{"formula": "WMoTe4", "sg": "P-3m1", "case": "under uniaxial strain of -2% in the [0001] direction", "xc": "rev-vdW-DF2", "V/N [A^3/atom]": 25.0}
{"formula": "Pb2SSe", "sg": "P4/nmm", "xc": "PET-MAD-S 1.6 (machine-learned potential)", "V/N [A^3/atom]": 28.2}
{"formula": "Mn3Ge", "sg": "Pm-3n", "case": "-1% uniaxial strain along [001]", "xc": "DFT (PBEsol)", "V/N [A^3/atom]": 11.1}
{"formula": "NaAsNF", "sg": "R3m", "xc": "DFT (PBEsol)", "V/N [A^3/atom]": 12.8}
{"formula": "AgFe11O17", "sg": "Cm", "xc": "PBE+U", "V/N [A^3/atom]": 12.8}
{"formula": "InGaNSb", "sg": "P3m1", "xc": "DFT (LDA)", "V/N [A^3/atom]": 21.0}
{"formula": "strontiofluorite (SrF2)", "experiment": "volume = 16.26 Å³/atom (diffraction)", "xc": "MACE-MPA-0 (machine-learned potential)", "V/N [A^3/atom]": 17.0}
{"formula": "CdSc2Te4", "sg": "I-4", "case": "under uniaxial strain of -3% in the [001] direction", "xc": "DFT (PBE)", "V/N [A^3/atom]": 37.7}
{"formula": "B2 CoTi", "sg": "Pm-3m", "xc": "DFT (r2SCAN)", "V/N [A^3/atom]": 13.4}
{"formula": "cubic perovskite CsZnF3", "xc": "PET-MAD-S 1.6 (machine-learned potential)", "V/N [A^3/atom]": 15.0}
{"formula": "MoNiP", "sg": "P-62m", "experiment": "volume = 12.24 Å³/atom (diffraction)", "xc": "DFT (PBEsol)", "V/N [A^3/atom]": 12.0}
{"formula": "WMo3S8", "sg": "P-6m2", "xc": "GFN1-xTB (tight binding)", "remark": "doubtful: it relaxed to a cell whose proportions differ from the given one's by over 8%", "V/N [A^3/atom]": 17.6}
{"formula": "SnPbSi2Ge4", "sg": "I-4", "case": "+1% biaxial strain parallel to (001)", "xc": "DFT (r2SCAN)", "V/N [A^3/atom]": 25.5}
{"formula": "LaIrSi3", "sg": "I4mm", "case": "-3% biaxial strain parallel to (001)", "experiment": "unstrained LaIrSi3 (I4mm): volume = 18.04 Å³/atom (diffraction)", "xc": "DFT (LDA)", "V/N [A^3/atom]": 16.9}
{"formula": "Ba3Hf2O7", "sg": "I4/mmm", "case": "at 1.5 GPa", "xc": "DFT (PBEsol)", "V/N [A^3/atom]": 15.5}
{"formula": "Ga2SeS", "sg": "P3m1", "xc": "MACE-MPA-0+D3(BJ) (machine-learned potential)", "V/N [A^3/atom]": 23.6}
{"formula": "SrLaAuSi3", "sg": "Amm2", "xc": "DFT (LDA)", "V/N [A^3/atom]": 21.9}
{"formula": "Al3PSb2", "sg": "P3m1", "xc": "DFT (PBEsol)", "V/N [A^3/atom]": 26.1}
{"formula": "CrFeNi2", "sg": "P4mm", "xc": "DFT (PBEsol)", "V/N [A^3/atom]": 10.7}
{"formula": "defect chalcopyrite CdGa2Se4", "sg": "I-4", "case": "+4.5% biaxial strain parallel to (001)", "experiment": "unstrained CdGa2Se4 (I-4): volume = 25.28 Å³/atom (diffraction)", "xc": "DFT (r2SCAN)", "V/N [A^3/atom]": 26.9}
{"formula": "NbTi3O8", "sg": "C2/m", "case": "-3% biaxial strain parallel to (001)", "xc": "DFT (PBEsol)", "V/N [A^3/atom]": 10.4}
{"formula": "hexagonal GeSb2Te4", "sg": "R-3m", "xc": "rev-vdW-DF2", "V/N [A^3/atom]": 31.1}
{"formula": "GeTi3O8", "sg": "Cmmm", "xc": "PET-OMat-S (machine-learned potential)", "V/N [A^3/atom]": 10.5}
{"formula": "SnGeC14", "sg": "P-4m2", "case": "-1% biaxial strain parallel to (001)", "xc": "GFN1-xTB (tight binding)", "V/N [A^3/atom]": 7.2}
{"formula": "MgZn3O4", "sg": "Pmm2", "case": "-2% biaxial strain parallel to (001)", "xc": "PET-OMat-S (machine-learned potential)", "V/N [A^3/atom]": 12.2}
{"formula": "trigonal BaSi2", "experiment": "volume = 25.20 Å³/atom (diffraction)", "xc": "WC", "V/N [A^3/atom]": 24.9}
{"formula": "Ta2Nb2ZrMoN6", "sg": "P-6", "xc": "SevenNet-0 (machine-learned potential)", "V/N [A^3/atom]": 12.0}
{"formula": "Ca2Mn2Ni5F18", "sg": "P-1", "xc": "PBE+U", "V/N [A^3/atom]": 12.6}
{"formula": "BaSnO3", "sg": "Imma", "case": "-1.6% uniaxial strain along [001]", "experiment": "unstrained BaSnO3 (Pm-3m): volume = 13.87 Å³/atom (diffraction)", "xc": "rigid-ion Morse (force field)", "V/N [A^3/atom]": 13.9}
{"formula": "hcp Y", "sg": "P63/mmc", "experiment": "volume = 33.01 Å³/atom (diffraction)", "xc": "DFT (r2SCAN)", "V/N [A^3/atom]": 33.4}
{"formula": "Ga7AlN8", "sg": "P3m1", "case": "+2% biaxial strain parallel to (0001)", "xc": "GFN1-xTB (tight binding)", "V/N [A^3/atom]": 13.3}
{"formula": "In4N3Cl3", "sg": "Cm", "xc": "DFT (PBE)", "V/N [A^3/atom]": 22.3}